Crystal  Space group  System  experiment  Theory  Remark  Result
SrAsH  R3m  -1.5% biaxial strain in the (0001) plane  -  HSE06 hybrid DFT  -  calculated band gap 1.26 eV
Ca₂CeIn₉  I4/mmm  -  -  SevenNet-l3i5 (machine-learned potential)  -  elastic constant C44 15.21 GPa; Poisson's ratio (Hill average) 0.349; longitudinal speed of sound in a polycrystal 2.866 km/s; transverse speed of sound in a polycrystal 1.381 km/s; elastic Debye temperature 155.4 K
Al₅Ga₃Sb₄As₄  Cm  -  -  r2SCAN meta-GGA  -  formation energy -0.20 eV per atom
rhombohedral UCdO₄  -  (0001)-plane biaxial strain: +4.5%  unstrained UCdO4 (Cmmm): volume = 14.09 Å³/atom (diffraction)  r²SCAN+SOC  -  volume 13.0 Å³ per atom
Hf2FeCu3Al2  P3m1  -  -  GGA-PBEsol  -  volume 14.6 Å³ per atom
MnFe2Pt2Pd5  P4mm  -  -  GGA-PBEsol  -  density 12.82 g/cm³; mean distance to the nearest neighbour 2.648 Å; lattice constant a 2.740 Å; lattice constant c 18.78 Å; mean distance from the Pd site to its 12 nearest neighbours 2.713 Å
LiNbIrAl  F-43m  -  -  WC  -  shear modulus (Hill average) 96.94 GPa; Young's modulus (Hill average) 246.1 GPa; elastic constant C11 258.9 GPa; elastic constant C12 137.4 GPa; elastic constant C44 132.7 GPa; Poisson's ratio (Hill average) 0.269
Hf3PO  Cmcm  -  -  optB88-vdW  doubtful: it includes the strain energy of another functional's geometry  formation energy -1.68 eV per atom
In4N3P  Cm  -  -  GGA-PBEsol  -  formation energy 0.06 eV per atom
NbTaCo₁₀  P312  1.5 GPa  -  r2SCAN meta-GGA  -  density of states within about 0.4 eV of the Fermi level 1.024 states/eV per atom; spin polarisation near the Fermi level -56.67 %; largest spin moment on one atom 1.584 μB
MgZr₃N  Pm-3m  -  -  MACE-MPA-0 (machine-learned potential)  -  shear modulus (Hill average) 63.97 GPa; Young's modulus (Hill average) 163.6 GPa; elastic constant C11 205.4 GPa; elastic constant C12 81.91 GPa; elastic constant C44 65.50 GPa; Poisson's ratio (Hill average) 0.279
Y₃RhAgPdGa₃  P-6  uniaxially strained by +0.75% along [11-20]  -  HSE06 hybrid DFT  -  volume 19.9 Å³ per atom
B1 GaP  -  -  GaP (F-43m): volume = 20.24 Å³/atom (diffraction)  AM05  -  volume 16.4 Å³ per atom
Ni₅GaP  P4/mmm  (100)-plane biaxial strain: -1.6%  -  r²SCAN+rVV10  -  volume 11.0 Å³ per atom
LaZnAg3Si2  Amm2  -  -  N12  doubtful: the k-mesh, or the interpolation on it, may be too coarse  density of states within about 0.2 eV of the Fermi level 0.335 states/eV per atom
InGeP  R3m  -  -  GGA-PBEsol  -  density of states within about 0.2 eV of the Fermi level 0.295 states/eV per atom; mean Fermi velocity 8.800 10⁵ m/s; energy relative to the P63mc structure 13.63 meV/atom
Zr₃Se  Cmcm  uniaxially strained by +1.5% along [010]  -  HSE06 hybrid DFT  -  density of states within about 0.2 eV of the Fermi level 0.418 states/eV per atom; energy relative to the unstrained cell 2.450 meV/atom; uniaxial stress, positive in tension 2.530 GPa
Ca₃TeO₆  R-3  -  -  GGA-PBEsol  doubtful: two programs disagree under PBEsol  calculated band gap 3.58 eV
HfTi3CN2  P1  -2.4% uniaxial strain along [100]  -  r2SCAN meta-GGA  -  lattice constant a 5.739 Å; lattice constant b 5.954 Å; lattice constant c 6.121 Å; density 7.448 g/cm³; mean distance to the nearest neighbour 2.088 Å; shortest distance from C to its first shell of neighbours 2.081 Å
BiSF  P6₃mc  -  -  r²SCAN+D3(BJ)  -  bulk modulus 58 GPa
Au₇In₂Ga₂  C2/m  10 GPa  -  r2SCAN meta-GGA  doubtful: the cell's symmetry or starting geometry may have kept it from a lower structure  volume 18.3 Å³ per atom
Ag₈Pb  I4/mmm  -  -  PET-MAD-S 1.6 (machine-learned potential)  -  volume 18.6 Å³ per atom
TiTa2Ge2  P4/mbm  -  -  WC  doubtful: it includes the strain energy of another functional's geometry  formation energy -0.48 eV per atom
Pb3CdSe4  Amm2  at 2 GPa  -  HSE06 hybrid DFT  doubtful  extinction coefficient at 589 nm 1.106
Ru2Al3  I4/mmm  -1.5% biaxial strain in the (001) plane  -  OFR2  -  density of states within about 0.2 eV of the Fermi level 0.282 states/eV per atom; energy relative to the unstrained cell 7.671 meV/atom; mean in-plane stress, positive in tension -5.912 GPa
PdCuSn₆  R-3  -  -  r2SCAN meta-GGA  -  volume 23.8 Å³ per atom
TaMo₇  P4/mmm  uniaxially strained by -0.8% along [110]  -  r2SCAN meta-GGA  -  lattice constant a 4.467 Å; lattice constant c 6.367 Å; density 11.14 g/cm³; mean distance to the nearest neighbour 2.737 Å; shortest distance from Mo to its first shell of neighbours 2.731 Å; longest distance from Mo to its first shell of neighbours 2.754 Å
Cd₂ZnC₁₀N₄O₈H₁₄Cl₄  P-1  -  -  r2SCAN meta-GGA  -  elastic Debye temperature 264.3 K
Sr2Ca2MgCdP4  Cm  +2% uniaxial strain along [100], other dimensions held  -  GW (G0W0@HSE06)  -  calculated band gap 2.24 eV
PdNiSn₄  P4/mmm  -  -  GGA-PBEsol  -  density of states within about 0.2 eV of the Fermi level 0.409 states/eV per atom
Hg₄SSe₃  P3m1  -  -  PET-OMat-S (machine-learned potential)  -  lowest optical phonon at the zone centre (negative if imaginary) 21.45 cm⁻¹
Mg3V2Se8  R-3m  -  -  r2SCAN meta-GGA  doubtful  electron effective mass 1.05 electron masses